The (101) surface plane of triclinic Sr16SbSi7O32 (P1, No. 1) was studied in r2SCAN, where its surface formation energy equals 0.90 J/m2. cubic Sr3B2N4 (Pm-3m, No. 221) was studied in HSE06 with spin-orbit coupling, where its computed bandgap equals 3.06 eV. orthorhombic Ba7HfN6 (barium hafnium nitride) (Pbcn, No. 60) was studied in r²SCAN+rVV10, where its cell volume per atom equals 22.8 A^3/atom. The (010) surface of AlB31N32 (Imm2) was studied in r²SCAN+rVV10, where its surface formation energy equals 0.18 J/m2. The (010) surface of Ti2CuN (Cmcm) was studied in r2SCAN, where its surface formation energy equals 2.22 J/m2. Within r2SCAN, the (102) surface plane of tetragonal Sc2PdAl intermetallic (P4/mmm, No. 123) is found to have a surface formation energy of 1.33 J/m2. rhombohedral Ca3MgTe4 (calcium magnesium telluride) (R-3m, No. 166) was studied in HSE06, where its computed bandgap equals 2.38 eV. monoclinic KCu3Te2 (potassium copper telluride) (C2/m, No. 12) was studied in r²SCAN+rVV10, where its net magnetization equals 0.00 Bohr magnetons per atom. orthorhombic TcPt2 intermetallic (Immm, No. 71) was studied in r2SCAN, where its cell volume per atom equals 14.8 A^3/atom. rhombohedral Y3ScO6 (yttrium scandium oxide) (R-3, No. 148) was studied in HSE06, where its computed bandgap equals 6.26 eV. Within HSE06, GaAl2P3 (Cc) is found to have a HSE06 bulk modulus of 90 GPa, a shear modulus (HSE06) of 53 GPa and a Young's modulus calculated with HSE06 of 132 GPa. orthorhombic HoCoGe (holmium cobalt germanide) (Pnma, No. 62) was studied in r2SCAN, where its root-mean-square Fermi speed ⟨v_F²⟩^(1/2) equals 1.82 10⁵ m/s, its unscreened plasma frequency along a equals 1.74 eV, its unscreened plasma frequency along b equals 2.53 eV and its c-axis plasma frequency equals 2.01 eV. Within PBEsol, the (170) surface plane of orthorhombic NbMoB (niobium molybdenum boride) (Cmcm, No. 63) is found to have a surface formation energy of 3.44 J/m2. Within r²SCAN+rVV10, the (01-18) surface plane of rhombohedral Pb3As2 (lead arsenide) (R-3m, No. 166) is found to have an E_vac − E_F of 3.86 eV. hexagonal Zr2Fe3Ge (zirconium iron germanide) (P6_3/mmc, No. 194) was studied in r2SCAN, where its minimum swap energy ΔE_swap over pairs of unlike atoms equals 0.84 eV. kesterite Cu2ZnSnS4 (element: Sn) was studied in r²SCAN-L, where its change of ¹¹⁹Sn's mean shielding with volume equals -3.23 ppm per % and its largest span of ¹¹⁹Sn's shielding equals 53 ppm. tetragonal PdCu5Ga2 intermetallic (P-4m2, No. 115) was studied in r2SCAN, where its compression modulus equals 154 GPa. Within r²SCAN+rVV10, Y2Hf2O7 pyrochlore is found to have a cell volume per atom of 12.9 A^3/atom. RbLiMgO2 (C2/m) (no spin) was studied in r2SCAN, where its heat of formation equals -2.10 eV/atom. FeB-type TiB was studied in r²SCAN+rVV10, where its elongation of the Wulff shape equals 1.07, its flatness of the equilibrium crystal shape equals 1.01, its area fraction of the dominant facet family in the Wulff shape equals 23 %, its weighted surface energy of the Wulff shape equals 3.334 J/m2, its formation energy ΔE_f for a 5 nm crystallite equals -0.631 eV/atom and its equilibrium morphology sphericity equals 0.95. The (11-2) surface plane of monoclinic MgAg2Cd2 intermetallic (C2/m, No. 12) was studied in r2SCAN, where its E_vac − E_F equals 4.28 eV. Within the study of adsorption in HSE06 (starting from r²SCAN+rVV10's structures), the (0001) surface of InGeTe (R-3m) is found to have an O adsorption energy (HSE06) of 2.65 eV, a S adsorption energy (HSE06) of 1.83 eV and a HSE06 adsorption energy of O relative to that of S of 0.83 eV. Within r²SCANh, cubic Y27SiN26 (Fm-3m, No. 225) (remark: the magnetic order is undecided) is found to have a net magnetization of 0.01 Bohr magnetons per atom. Dy3TaO7 (C2221) was studied in r2SCAN, where its mass density equals 8.87 g/cm3 and its decomposition energy (negative if stable) equals -12 meV atom⁻¹. Within r2SCAN, monoclinic Mn6Fe2Co intermetallic (P2_1/m, No. 11) is found to have a net magnetization of 0.00 Bohr magnetons per atom. monoclinic FeVTe2 (iron vanadium telluride) (P2_1/c, No. 14) was studied in r²SCAN+rVV10, where its interlayer slip barrier per unit area equals 4.45 meV/Å^2 and its interlayer sliding barrier (at the harder gap if there are two) equals 4.45 meV/Å^2. Experiment gives YPtSb (F-43m) a band gap of 0.16 eV (high-temperature resistivity). cubic YPtSb (yttrium platinum antimonide) (F-43m, No. 216) was studied in r²SCAN+rVV10, where its computed bandgap equals 0.55 eV. Within r²SCAN, with faces that a learned potential relaxed and DFT didn't, rhombohedral Ti4N3 (titanium nitride) (R-3m, No. 166) is found to have a formation energy of a 5 nm nanoparticle from MLIP-relaxed slabs (no DFT relaxation) of -1.546 eV/atom. orthorhombic V3SiN (Cmcm, No. 63) was studied in r2SCAN, where its cell volume per atom equals 11.2 A^3/atom. cubic TiTc2Sb (titanium technetium antimonide) (Fm-3m, No. 225) was studied in r2SCAN, where its compression modulus equals 227 GPa. Ca23MgGe4O32 (Cmmm) was studied in HSE06, where its cell volume per atom equals 13.7 A^3/atom. Within r²SCAN0, triclinic Hf7TaO16 (hafnium tantalum oxide) (P1, No. 1) is found to have a cell volume per atom of 11.4 A^3/atom.